Computed values

Within PBEsol, ScInAl2N4 in Pm (+0.5% biaxial strain in the (100) plane) is found to have a first-shell Sc bond distance (max.) of 2.145 Å and an out-of-plane strain ε_⊥ for the (100) orientation of -0.566 %.
Within PET-MAD-S 1.6 (machine-learned potential), HfNbN2 in P4/mmm is found to have a formation energy of -1.52 eV per atom.
Within LDA, tetragonal silicon(IV) sulfide in I-42d (+1.5% biaxial strain in the (001) plane) is found to have a lattice parameter a of 5.448 Å, a unit cell dimension c of 8.497 Å, a density of 2.429 g cm⁻³, a mean nearest-neighbour (NN) spacing of 2.133 Å, a shortest S–X distance (X in the first shell) of 2.133 Å and a first-shell S bond distance (max.) of 2.133 Å. Experimentally, unstrained SiS2 (I-42d) has a = 5.42, c = 8.718 Å (diffraction). Experimentally, unstrained SiS2 (Ibam) has a density of 2020 kg/m³ (298 K).
Within MACE-MPA-0 (machine-learned potential), HfV3O8 in Pmmm (+4.5% biaxial strain in the (001) plane, other dimensions held) is found to have a ΔE vs. the undeformed cell of 67.93 meV per atom and an average in-plane stress (tensile positive) of 19.84 GPa.
Si7Ge4Sn3 in Cm was studied in PBE, where its formation energy equals 0.09 eV per atom.
CaCdCo4O8 in F-43m (at 5 GPa) was studied in PBE, where its conduction-band effective mass equals 0.91 m_0.
Rb2NiTe2 in Immm (-2% uniaxial strain along [010]) was studied in PBE0, where its calculated E_g (direct) equals 2.678 eV.
Within PET-MAD-S 1.6 (machine-learned potential), MgSnBi2 in R3m is found to have an elastic stiffness constant C44 of 7.71 GPa, a Poisson's ratio (Voigt–Reuss–Hill average) of 0.352, a speed of sound (longitudinal, polycrystalline) of 2.591 km s⁻¹, an aggregate shear-wave velocity V_S of 1.239 km s⁻¹ and an elastic-constant Debye temperature T_D of 124.0 K.
27R-carborundum in R3m (-1.5% uniaxial strain along [1-100]) was studied in PBE, where its lattice parameter a equals 3.062 Å, its unit cell dimension c equals 68.43 Å, its density equals 3.206 g cm⁻³, its mean nearest-neighbour (NN) spacing equals 1.879 Å, its shortest C–X distance (X in the first shell) equals 1.878 Å and its first-shell C bond distance (max.) equals 1.903 Å. In experiments on unstrained SiC (27R, R3m), a = 3.073, c = 67.86 Å and the density is 3.21 g/cm³.
TiVC in P3m1 was studied in PBEsol, where its D(E) averaged from about 0.2 eV below to about 0.2 eV above E_F equals 1.150 states/eV per atom and its Fermi-surface average of v_F equals 2.090 10⁵ m/s.
Within PBE, HfSiC2 in P3m1 (P3m1 order with 12% unlike pairs) (remark: doubtful: it includes the strain energy of another functional's geometry) is found to have a configurational energy relative to the ordered P3m1 structure containing 25% unlike pairs of -30.92 meV per atom.
Within PBEsol, rock-salt calcium monosulfide is found to have a Poisson's ratio (Voigt–Reuss–Hill average) of 0.222, a speed of sound (longitudinal, polycrystalline) of 6.631 km s⁻¹, an aggregate shear-wave velocity V_S of 3.963 km s⁻¹ and an elastic-constant Debye temperature T_D of 463.6 K.
Within GW (G0W0 from PBE), gallium monoarsenide (GaAs) is found to have a calculated E_g (direct) of 0.941 eV. As measured, it has a band gap of 1.42 eV (sphalerite, 298 K).
Within SevenNet-0 (machine-learned potential), trigonal K3NaCr2O8 (+2% uniaxial strain along [0001]) is found to have a volume of 17.0 A^3/atom. Measurements on unstrained K3NaCr2O8 (P-3m1) find a volume of 15.97 Å³/atom (diffraction).
Within LDA, perovskite caesium cadmium fluoride (+3% biaxial strain in the (111) plane, other dimensions held) is found to have a conduction-band effective mass of 0.38 m_0.
Within vdW-DF-cx, BaSrTi2O6 in P4/mmm (remark: doubtful) is found to have a m_h* (harmonic average over directions) of 1.127 m_0.
Within LDA, Cu3Au-type TiPt3 is found to have an elastic stiffness constant C44 of 162.5 GPa, a Poisson's ratio (Voigt–Reuss–Hill average) of 0.301, a speed of sound (longitudinal, polycrystalline) of 5.034 km s⁻¹, an aggregate shear-wave velocity V_S of 2.687 km s⁻¹ and an elastic-constant Debye temperature T_D of 366.2 K.
WMo2C3 in P-6m2 (at 3 GPa) was studied in PBEsol, where its D(E) averaged from about 0.2 eV below to about 0.2 eV above E_F equals 0.190 states/eV per atom.
In3NPAs in Imm2 was studied in rSCAN (remark: doubtful: it includes the strain energy of another functional's geometry), where its formation energy equals -0.13 eV per atom.
WTi2V2C5 in R3m was studied in PET-MAD-S 1.6 (machine-learned potential), where its G_Hill equals 170.5 GPa, its Hill-averaged Young's modulus equals 418.0 GPa, its elastic stiffness constant C11 equals 470.4 GPa, its elastic stiffness constant C12 equals 127.2 GPa, its elastic stiffness constant C13 equals 160.6 GPa and its elastic stiffness constant C33 equals 449.3 GPa.
ZrHfO4 in P-4m2 (+1% biaxial strain in the (001) plane) was studied in AM05, where its ΔE vs. the undeformed cell equals 3.715 meV per atom and its average in-plane stress (tensile positive) equals 5.587 GPa.
Sn3Ge5C2 in Imm2 (-1.5% biaxial strain in the (001) plane) was studied in MACE-MPA-0 (machine-learned potential), where its ΔE vs. the undeformed cell equals 1.854 meV per atom and its average in-plane stress (tensile positive) equals -0.908 GPa.
Within LDA, B2 sodium iodide is found to have a volume of 30.0 A^3/atom. As measured, NaI (Fm-3m) has a volume of 33.90 Å³/atom (diffraction).
Within HSE06, Sc4Ti3O12 in R-3 is found to have a calculated band-gap energy of 4.19 eV.
rock-salt LaTe in Fm-3m was studied in PBEsol, where its volume equals 32.6 A^3/atom. In experiments on it, the volume is 33.22 Å³/atom (diffraction).
gamma-bismuth tin oxide was studied in PBEsol, where its volume equals 13.6 A^3/atom.
Within PBEsol, GeSiO4 in C2/m (at 3 GPa) is found to have a conduction-band effective mass of 0.37 m_0.
Within PBE, MgCdS2 in P3m1 (+1% uniaxial strain along [1-100]) (remark: without LO-TO splitting) is found to have a top zone-centre optical mode of 315 cm⁻¹.
WTiSi2 in Pmc21 (+2% uniaxial strain along [001]) was studied in PBEsol, where its D(E) averaged from about 0.2 eV below to about 0.2 eV above E_F equals 0.728 states/eV per atom, its ΔE vs. the undeformed cell equals 2.832 meV per atom and its longitudinal stress in uniaxial tension (+) or compression (−) equals 3.172 GPa.
TmCo2Si2 in I4/mmm was studied in PBE, where its magnetic moment equals 0.29 μB/atom.
An atomically thin sheet of germanium(II) selenide (GeSe) (+1.5% biaxial strain in its plane) was studied in MS2, where its VBM depth below vacuum equals 4.57 eV.
Pb2HfTiO6 in R3m was studied in PBEsol, where its conduction-band effective mass equals 1.18 m_0.